DFT-PBE predicts that kappa-Fe3AlC (Pm-3m) has a magnetization M of 0.6 Bohr magnetons per atom. PBE+D3(BJ) gives Sc2Sb2Se3Te3 (Cm) (at 4.5 GPa) a length of lattice vector a of 18.86 Å, a cell length b of 3.939 Å, a cell length c of 6.813 Å, a ρ_calc of 6.300 g/cc, an average nearest-neighbour interatomic distance of 2.731 Å and a ⟨dNN⟩ (Sc site, 6-fold coordination) of 2.807 Å. SCAN gives InGaN2 (P3m1) a computed minimum direct band gap of 0.603 eV. When In0.5Ga0.5N (alloy, wurtzite, P63mc) is measured, the band gap is 1.75 eV (film, 295 K, optical absorption). HSE06@PBE predicts that Ga3AlB2N6 (Cm) has a computed minimum direct band gap of 4.225 eV. MACE-MPA-0 (machine-learned potential) gives Ca2TiSnO6 (Pmm2) a GH of 35.22 GPa, a VRH-averaged elastic modulus E of 94.75 GPa, a Hill-averaged Poisson ratio of 0.345, a vL (polycrystal) of 5.849 km/s, a vt (polycrystal) of 2.845 km/s and a Debye temperature (elastic) of 403.9 K. DFT-PBE gives HfTi2C3 (C2/m) (+1% uniaxial strain along [100]) a volume of 11 Å^3/atom. DFT-PBE gives Hf3ZrO8 (Amm2) (+5.4% shear strain between [010] and [100]) an average nearest-neighbour interatomic distance of 2.072 Å, a shortest O nearest-neighbour distance of 2.069 Å and a d_max from O to its first coordination shell of 2.079 Å. rSCAN gives CsRb3I2Br2 (I4/mmm) a computed minimum direct band gap of 4.320 eV. GW (G0W0 from PBE) gives orthorhombic perovskite KNbO3 a computed minimum direct band gap of 4.492 eV. DFT-r2SCAN gives ordered Sc0.5In0.5N (P3m1) (-2% equibiaxial strain in (0001)) (remark: without LO-TO splitting) a highest Γ-point phonon frequency of 591 cm^-1. vdW-DF-C09 predicts that L11 CoPt (R-3m) has a density of states N(E) averaged over approximately EF ± 0.2 eV of 1.126 states/eV per atom, an average Fermi velocity of 3.712 10⁵ m/s, a spin polarization ratio near the Fermi energy of -66.69 % and a largest single-site spin moment (m_max) of 1.862 μ_B. Measurements on CoPt (CuAuI type, P4/mmm) find an ordered moment of 1.6 μB (for Co, ordered). DFT-PBEsol gives ScHfMn4 (F-43m) a magnetization M of 0.3 Bohr magnetons per atom. rev-vdW-DF2 predicts that SnMoSSe3 (P3m1) (remark: doubtful: it relaxed to a cell whose proportions differ from the given one's by over 8%) has a volume of 23 Å^3/atom. DFT-PBEsol gives PbSnSeTe (R3m) (-1.2% equibiaxial strain in (0001)) an ε⊥ (normal to the (0001) plane) of 1.281 %. PET-MAD-S 1.6 (machine-learned potential) predicts that ScTiN2 (Pmmn) (+2% uniaxial strain along [010]) has a strain energy per atom of 5.337 meV per atom and a uniaxial stress (+ tensile, − compressive) of 8.171 GPa. DFT-PBE predicts that HgMg2SeTe2 (I-4m2) has a volume of 32 Å^3/atom. DFT-PBEsol gives YInGa2O6 (R3) a computed minimum direct band gap of 2.317 eV. LAK predicts that NbTiO4 (Pmn21) (remark: doubtful: it includes the strain energy of another functional's geometry) has a ΔEf of -3.1 eV atom⁻¹. mBJ predicts that rock-salt RbH (Fm-3m) (-3% biaxial strain in the (001) plane) has an orientationally averaged effective hole mass (harmonic average) of 1.422 m_0. DFT-PBEsol gives sinoite (Si2N2O) (-4.5% equibiaxial strain in (001)) a lowest zone-center optical phonon frequency (negative if imaginary) of 203.9 cm^-1, a ⟨ε∞⟩ of 3.523 and an orientationally averaged refractive index in the long-wavelength limit of 1.877. In experiments on unstrained Si2N2O (sinoite, Cmc21), the refractive index is 1.855 (at 589 nm, greatest principal value). DFT-PBE predicts that Pb3S2Se (Cm) has a length of lattice vector a of 6.087 Å, a cell length b of 18.24 Å, a cell length c of 4.299 Å, a ρ_calc of 7.513 g/cc and an average nearest-neighbour interatomic distance of 2.988 Å. r²SCAN+D3(BJ) gives Bi4As (I4/mmm) (remark: doubtful: it includes the strain energy of another functional's geometry) a ΔEf of 0.2 eV atom⁻¹. DFT-PBEsol gives CdMnS2 (P3m1) (constrained to the CdZnS2 lattice) a magnetization M of 1.2 Bohr magnetons per atom. SCAN gives CsCl-type AlRu a volume of 13 Å^3/atom. In the lab, it shows a volume of 13.39 Å³/atom (diffraction).